Calculated properties

* RuB2 [Pmmn]: r2SCAN volume 9.0 Å³/atom; vs experiment: volume = 8.97 Å³/atom (diffraction)
* Sn4As3 [R-3m]: r2SCAN+rVV10 volume 24.9 Å³/atom; vs experiment: volume = 24.76 Å³/atom (diffraction)